Fe4C13O12S4 (P-1): calculated and measured properties

Volume: calculated: r2SCAN+rVV10 15.77 Å³/atom | measured: 17.31 Å³/atom (296 K, diffraction)